Computed values

chalcopyrite AgAlS2 [I-42d], on the r2SCAN structure by G₀W₀@PBE → computed lowest direct bandgap 3.20 eV; vs measured: band gap 3.13 eV (chalcopyrite)
cubic dirubidium sulfide by RPBE → E_f -1.0 eV atom⁻¹; vs measured: formation enthalpy -83.2 kcal/mol, or -1.2 eV/atom (298 K)
Bi₂Hg₃S₂Cl₈ [#12] by rVV10 → volume 27 Å³ per atom; vs measured: volume 26.40 Å³/atom (293 K, diffraction)
rutile tin(IV) oxide by r2SCAN+D3 → bulk modulus K 212 GPa; vs measured: bulk modulus 203 GPa (polycrystal, 293 K, adiabatic)
iron thiophosphate (FePS₃) [#12] by vdW-DF-cx → net magnetic moment μ 0.0 μB per atom
rutile-type iron difluoride by r2SCAN0 → computed lowest direct bandgap 4.90 eV
dicalcium cuprate (Ca₂CuO₃) [#71] by BEEF-vdW → computed lowest direct bandgap 0.57 eV
Cr5Ge3 [I4/mcm] by r2SCAN → E_f 0.0 eV atom⁻¹
CsTmCdTe₃ [#63] by r2SCAN+D4 → E_f -1.3 eV atom⁻¹
L12 TmPt₃ by SCAN (remark: 4f moments left out) → net magnetic moment μ 0.0 μB per atom
Tl₃TaS₄ [#217] by PBEsol → E_f -0.6 eV atom⁻¹
AlOCl [Pmmn], on the r2SCAN+rVV10 structure by RPA → binding energy per atom relative to free atoms 4.99 eV atom⁻¹
NaVSi₂O₆ pyroxene by r2SCANh → lattice parameter along the a axis 9.630 angstrom, b 8.693 angstrom, length of lattice vector c 5.291 angstrom, beta 106.74 degrees; vs measured: a = 9.634, b = 8.741, c = 5.296 Å (on the paper's own axes)
Zn₂Mo₃O₈ [#186] by HSEsol → computed lowest direct bandgap 2.98 eV; vs measured: smallest direct gap 1.9 eV (single crystal, photoelectrochemical photocurrent spectrum)
CsSmGeSe4 [P212121] by PBE+D3 → volume 31 Å³ per atom; vs measured: volume 31.04 Å³/atom (298 K, diffraction)
skutterudite cobalt triarsenide by rVV10 → volume 18 Å³ per atom; vs measured: volume 17.20 Å³/atom (diffraction)